First-principles data

SbAsP2Se6 (P1) / r²SCAN+rVV10 / atomic volume 26.9 Å³ per atom
Sn4Ni5Zr4 (P-43m) / PBE / atomic volume 18.3 Å³ per atom
SiHF3 (R3m) / optB86b-vdW / atomic volume 15.2 Å³ per atom
LiAg2NbSe4 (P-42m) / r²SCAN / atomic volume 29.9 Å³ per atom
KLi2LaAs2 (P-3m1) / r²SCAN / atomic volume 24.8 Å³ per atom
Mn2AgO4 (P2/m) / r²SCAN+U / atomic volume 13.4 Å³ per atom
Sc2Sr3O5Cl2 (I4/mmm) / r²SCAN+rVV10 / atomic volume 16.4 Å³ per atom
Be2Ni2CoHf (Cmmm) / r²SCAN / atomic volume 11.1 Å³ per atom
Cu5Mn4F18 (P21/c) / r²SCAN / atomic volume 12.1 Å³ per atom
MoNaSi2O6 (I41/acd) / r²SCAN / atomic volume 13.2 Å³ per atom
ThBe2B2O7 (Pmn21) / HSE06 / atomic volume 8.3 Å³ per atom
V2ScB6 (R-3m) / r²SCAN / atomic volume 8.4 Å³ per atom
PtTl2I4 (P21/c) / r²SCAN+rVV10 / atomic volume 35.5 Å³ per atom
TlZrB (P63/mmc) / r²SCAN / atomic volume 17.0 Å³ per atom
RhOF (P21/c) / r²SCAN / atomic volume 11.1 Å³ per atom
Sr2CuSi2O7 (P-421m) / r²SCAN / atomic volume 13.9 Å³ per atom
MnTaO3F (P41) / r²SCAN+U / atomic volume 12.2 Å³ per atom
MgCrB2O6 (R-3) / PBE / atomic volume 9.1 Å³ per atom
KNaNiF5 (Pmmm) / r²SCAN+U / atomic volume 14.8 Å³ per atom
AlCsI4 (Pnna) / HSEsol / atomic volume 48.0 Å³ per atom
NaBe(CO3)(OH) (P21) / r²SCAN+rVV10 / atomic volume 9.5 Å³ per atom
NiThC (P42/mmc) / r²SCAN / atomic volume 16.7 Å³ per atom
zabuyelite (Li2CO3) / r²SCAN0 / atomic volume 9.5 Å³ per atom; vs experimental value: volume = 9.73 Å³/atom (diffraction)
BiSrCs (P-62m) / r²SCAN+rVV10 / atomic volume 45.5 Å³ per atom